DFT results

Crystal & Space group & System & experiment & Method & Remark & Atomic volume [A^3/atom] \\
\hline
tetragonal Ba$_3$SiS$_5$ & I4/mcm & - & Ba3SiS5 (Pnma): volume = 27.44 Å³/atom (diffraction) & r²SCAN+D3(BJ) & - & 27 \\
orthorhombic LaScInN$_3$ & Imm2 & - & - & PET-OMat-S+D3(BJ) (machine-learned potential) & doubtful: it relaxed to a cell whose proportions differ from the given one's by over 8% & 14 \\
Tl2PBi & I-42d & - & - & r2SCAN meta-GGA & - & 34 \\
orthorhombic AlBN$_2$ & Pmc2$_1$ & P = 2 GPa & - & DFT (PBEsol) & - & 8 \\
tetragonal B$_3$N$_2$P & I$\bar{4}$m2 & P = 12 GPa & - & PET-MAD-S 1.6 (machine-learned potential) & - & 7 \\
3C-silicon carbide & F$\bar{4}$3m & - & volume = 10.35 Å³/atom (diffraction) & r²SCAN+D4 & - & 10 \\
Mg2Nb2Zr & I4/mmm & - & - & DFT (PBEsol) & - & 20 \\
tetragonal SrCa$_2$NAs & P4/mmm & - & - & HSE06 hybrid DFT & - & 23 \\
rhombohedral Sc$_6$TeS$_{12}$ & R$\bar{3}$ & - & - & PET-OMat-S (machine-learned potential) & - & 21 \\
tetragonal Ta$_4$AlW$_5$ & P4/mmm & -0.5% (001) biaxial strain & - & r2SCAN meta-GGA & - & 16 \\
rhombohedral ordered Ba$_{0.8}$Sr$_{0.2}$Te & R$\bar{3}$m & under uniaxial strain of +2.4% in the [0001] direction & - & SevenNet-0 (machine-learned potential) & - & 43 \\
rhombohedral AlBP$_2$ & R3m & P = 6 GPa & - & mBEEF & - & 15 \\
NiAs-type barium monoxide & - & initial space group P63/mmc & - & BLYP & - & 22 \\
tetragonal BaAu$_2$Sn$_2$ & I4/mmm & - & BaAu2Sn2 (P4/nmm): volume = 25.76 Å³/atom (273 K, diffraction) & MACE-MPA-0 (machine-learned potential) & - & 27 \\
triclinic GaZn$_2$SbSO$_5$ & P1 & - & - & DFT (PBEsol) & - & 12 \\
monoclinic TlGaCl$_2$F$_4$ & C2/m & - & - & r2SCAN meta-GGA & - & 16 \\
Mg3Cd3Se5Te & P3m1 & -0.8% uniaxial strain along [0001] & - & r2SCAN meta-GGA & - & 28 \\
rhombohedral PbSc$_2$GeO$_6$ & R3 & - & - & DFT (PBEsol) & - & 12 \\
cubic WRu$_2$Zn & Fm$\bar{3}$m & - & - & DFT (PBEsol) & - & 14 \\
MnP-type NiSi & Pnma & -1% uniaxial strain along [100] & unstrained NiSi (Pnma): volume = 12.15 Å³/atom (diffraction) & HSE12 & - & 12 \\
Ga5AlN4Sb2 & Pmm2 & - & - & r2SCAN meta-GGA & - & 15 \\
ilmenite-type zinc metasilicate & - & - & ZnSiO3 (C2/c): volume = 11.05 Å³/atom (diffraction) & DFT (PBEsol) & - & 9 \\
cubic LiTiRuSb & F$\bar{4}$3m & - & - & DFT (PBEsol) & - & 15 \\
rhombohedral TiMoC$_2$ & R3m & - & - & BLYP & - & 11 \\